RuCa2SrH8 in P-3m1, trigonal by r2SCAN meta-GGA -> formation energy -0.6 eV per atom
Rb2CuVO4 in Pnma by r2SCAN meta-GGA -> density 3.72 g/cm³, energy above competing phases 31 meV/atom, cohesive energy 4.74 eV/atom
RhO2 in P-3m1 by r2SCAN meta-GGA -> formation energy -0.7 eV per atom [experimental value: RhO2 (P42/mnm): formation enthalpy -245 kJ/mol (extrapolated from measurements at 850 to 1,050 K, at 298 K, from a solid-state electrochemical cell's emf)]
Li8GeO3N2 in I-4m2 by HSE06 hybrid DFT -> computed band gap 3.9 eV
Y2BaTe4 in Cm, monoclinic by r2SCAN+rVV10 -> net magnetic moment 0.0 μB per atom
IrO(NO3)2 in C2/c by r2SCAN+rVV10 -> binding energy of chains 205 meV/Å
trüstedtite (Ni3Se4) by r2SCAN meta-GGA -> density 6.64 g/cm³, energy above competing phases -28 meV/atom, cohesive energy 3.81 eV/atom, states at Fermi level 0.51 per eV per atom [experimental value: density 6.62 g/cm³ (trüstedite, calculated from X-ray cell)]
VNb2O5 in C2/m, monoclinic by r2SCAN+U -> computed band gap 0.4 eV
AlMo3O6 in R-3 by r2SCAN+U -> bulk modulus 205 GPa
Han purple (CuBaSi2O6) in I41/acd, tetragonal by HSE06 hybrid DFT -> computed band gap 4.2 eV
Ni2Zn2O5 in Pc, monoclinic by r2SCAN+U -> density 5.86 g/cm³, energy above competing phases 90 meV/atom, states at Fermi level 0.15 per eV per atom
MoWO5 in Pc, monoclinic by r2SCAN+rVV10 -> computed band gap 0.0 eV
ZnCu2O3 in F222, orthorhombic by r2SCAN+U -> volume 11 Å³ per atom
Mn6Si2B in P-62m by r2SCAN meta-GGA -> largest atomic moment 3.04 μB, magnetisation 1.91 T, size of the spin polarisation at Fermi level 0.00 %, lead of parallel spins over the best other order 31 meV per magnetic atom
Rh2O3 in Immm by r2SCAN meta-GGA -> density 7.39 g/cm³, energy above competing phases 212 meV/atom, cohesive energy 4.54 eV/atom [experimental value: Rh2O3 (hexagonal, R-3c): density 8.2 g/cm³ (298 K)]
ordered In2.5Al0.5O2 in C2/m, monoclinic by r2SCAN meta-GGA -> volume 17 Å³ per atom
BiAlCdSe in P3m1, trigonal by r2SCAN+D4 (remark: with spin-orbit coupling) -> energy above competing phases 54 meV/atom
Pd7Mn3 in C2/m, monoclinic by r2SCAN meta-GGA -> formation energy -0.4 eV per atom
Sc2PdO4 in I4/mmm, tetragonal by r2SCAN meta-GGA -> density 5.33 g/cm³, energy above competing phases 354 meV/atom, cohesive energy 5.93 eV/atom
B9C3F15 in R-3, rhombohedral by rev-vdW-DF2 -> volume 13 Å³ per atom
Li6NI3 in Fm-3m, cubic by diffusion Monte Carlo on cohesion (with LDA's fixed nodes, against r2SCAN) -> correction by diffusion Monte Carlo to the cohesive energy 0.07 eV per atom
YMn3O5 in R3m by r2SCAN meta-GGA -> density 4.81 g/cm³, energy above competing phases 27 meV/atom, cohesive energy 5.62 eV/atom
BiThPaO6 in Imm2, wavelength: 589 by HSE06 with independent particles, at long wavelengths -> long-wave refractive index by independent particles on HSE06's bands 2.23, long-wave birefringence by independent particles on HSE06's bands 0.035
Fe3PdAl4 in I4/mmm by r2SCAN meta-GGA -> density 6.12 g/cm³, cohesive energy 4.44 eV/atom, states at Fermi level 0.365 per eV per atom
Cr5B3 in I4/mcm, tetragonal, (211) face, spin-unpolarized by r2SCAN meta-GGA -> surface energy 3.8 J/m²
Cu2PbSe2 in Pnma, orthorhombic by r2SCAN+rVV10 -> volume 20 Å³ per atom
Bi2Y2BaO in P4/mmm, tetragonal by r2SCAN+rVV10 -> bulk modulus 51 GPa
Sc2FeCuO5 in P-6m2, hexagonal by r2SCAN+U -> largest atomic moment 3.76 μB, lead of parallel spins over the best other order -246.6 meV per magnetic atom
VSe in R-3m, rhombohedral, double counting: following, bands: r2scan, kelvin: 600 by r2SCAN+DMFT at 600 K -> magnetic ions' share of the states at the poorer edge of the gap by DMFT, taken as 0 if there is no gap or a wide band sets it 87 %
Sr4CoN3 in I4/mmm by r2SCAN meta-GGA -> net magnetic moment 0.3 μB per atom
Ba2Mn2ZnAs2Te2 in P-4m2 by HSE06 hybrid DFT -> computed least direct gap 1.26 eV, computed band gap with spin-orbit coupling 1.16 eV
RuNiNaO4 in Pmc21, orthorhombic by r2SCAN+U -> shear modulus 74 GPa, Young's modulus 187 GPa